DFT results

| Crystal | Symmetry | System | measured | Method | Remark | Magnetization M [Bohr magnetons per atom] |
|---|---|---|---|---|---|---|
| CoTiO2Br2 | - | freestanding sheet | - | WC | - | 0.49 |
| orthorhombic Hf2ZrV | #44 | (001) plane strained biaxially by -0.5% | - | DFT-PBEsol | - | 0.41 |
| hexagonal GdYN2 | #187 | P = 10 GPa | - | AM05+U | - | 1.75 |
| CuZn3O4 | C2/m | -1.5% biaxial strain in the (001) plane | - | DFT-PBE | - | 0.12 |
| orthorhombic Co3Cu3Ni2 | #25 | - | - | DFT (LDA) | - | 0.67 |
| cubic La2FeAlO6 | #225 | - | - | DFT-r2SCAN | - | 0.28 |
| monoclinic La2Ni15In11 | #8 | - | - | DFT-PBE | - | 0.00 |
| rhombohedral CoPd | #166 | keeping the CoCu lattice | unstrained CoPd (phase not stated): saturation moment per atom 1.16 μB | rSCAN | - | 1.07 |
| B20 MnSi | - | -2.4% axial strain in the [110] direction | unstrained MnSi (P213): saturation moment per atom 0.2 μB (magnetization measurement) | DFT (LDA) | - | 0.48 |
| tetragonal RbKCuBr4 | #119 | - | - | DFT-r2SCAN | - | 0.14 |
| rhombohedral Fe6TeSe5 | #146 | P = 8 GPa | - | DFT-r2SCAN | - | 0.00 |
| tetragonal CaAgCoAs2 | #119 | ε_biax = -1.5% in the (001) plane, all other strains zero | - | optB88-vdW | - | 0.00 |
| monoclinic NaLi2NiF6 | #14 | - | - | DFT-r2SCAN | - | 0.30 |
| rhombohedral double perovskite Ba2LaIrO6 | - | - | - | revPBE | - | 0.20 |
| monoclinic CdMnTe2 | #8 | (001) plane strained biaxially by +1.5% | - | PBEsol0 | - | 0.00 |
| cubic Mn3GaN | #221 | (001) plane strained biaxially by +1% | - | DFT-PBE | - | 0.60 |
| hexagonal Ru2Co3Cu5 | #187 | (10-10) plane strained biaxially by +1% | - | DFT-PBE | - | 0.39 |
| tetragonal BaMnSb2 | #139 | - | - | SCAN | not the ground state | 1.18 |
| NiFe | Fmmm | +2% uniaxial strain along [100] | unstrained Fe0.5Ni0.5 (alloy, Fm-3m): saturation moment per atom 1.69 μB (experimental value quoted from Swartzendruber et al.) | DFT-PBE | - | 1.61 |
| monoclinic ordered Hf0.5Ti0.5MoO4 | #10 | ε = +1.5% along [001], all other strain components zero | - | DFT-PBEsol | - | 0.33 |
| cubic ZnCr2O4 | #227 | (001) plane strained biaxially by -1.2% | - | r²SCANh | not the ground state | 0.86 |
| trigonal CuFeSe2 | #156 | (0001) plane strained biaxially by -1.5% | - | DFT-PBE | - | 0.89 |
| tetragonal TiVO4 | #113 | ε = -3% along [001], all other strain components zero | - | DFT-PBEsol | - | 0.17 |
| orthorhombic ordered FeSe0.5Te0.5 | #59 | -2.4% axial strain in the [001] direction | - | DFT-PBEsol | - | 0.75 |